1. PtCo4In in P-6m2: PBEsol total magnetic moment per atom 1.0 μB/atom
2. Mg2Pd6B in Fm-3m: HSE06 calculated energy band gap 0.0 eV
3. MnCo2Ge in Fm-3m, -2% biaxial strain parallel to (111): HISS D(E) averaged from about 0.2 eV below to about 0.2 eV above E_F 0.446 states/eV per atom, spin polarisation near the Fermi level -54.52 %, maximum site-projected spin moment 4.103 μB; vs expt.: unstrained MnCo2Ge (Fm-3m): ordered moment = 3.25 μB (for Mn, XMCD)
4. ZrMo2O8 in C2/m, -1.6% uniaxial strain along [001]: TASK average electron effective mass 1.04 m0
5. CsPbInCl6 in P312: r²SCAN average electron effective mass 1.22 m0
6. CsAgC2 in P42/mmc: evGW0@r2SCAN calculated energy band gap 4.5 eV
7. Sc2CI2 in R-3m, initial space group C2/m: SCAN+rVV10 formation energy per atom -1.2 eV atom⁻¹
8. Ti4SnS10 in C2/m, at the lattice parameters of Hf4SnS10: r2SCAN+D3(BJ) hole conductivity effective mass (directional harmonic mean) 1.033 m0
9. Hf3Zr3CoBi2 in P-62m: TPSS (remark: doubtful: it includes the strain energy of another functional's geometry) formation energy per atom -0.4 eV atom⁻¹
10. InCuS2 in R-3m: B1WC calculated energy band gap 2.1 eV; vs expt.: InCuS2 (chalcopyrite, I-42d): band gap = 1.5 eV (298 K)
11. alpha-CdIn2Se4: PBEsol+D3(BJ) formation energy per atom -0.5 eV atom⁻¹
12. CdSb4Te7 in P-3m1, at the lattice parameters of MgSb4Te7: r2SCAN+rVV10 average nearest-neighbour interatomic distance 3.014 angstrom, mean bond length between the Cd site and its 6 nearest neighbours 3.008 angstrom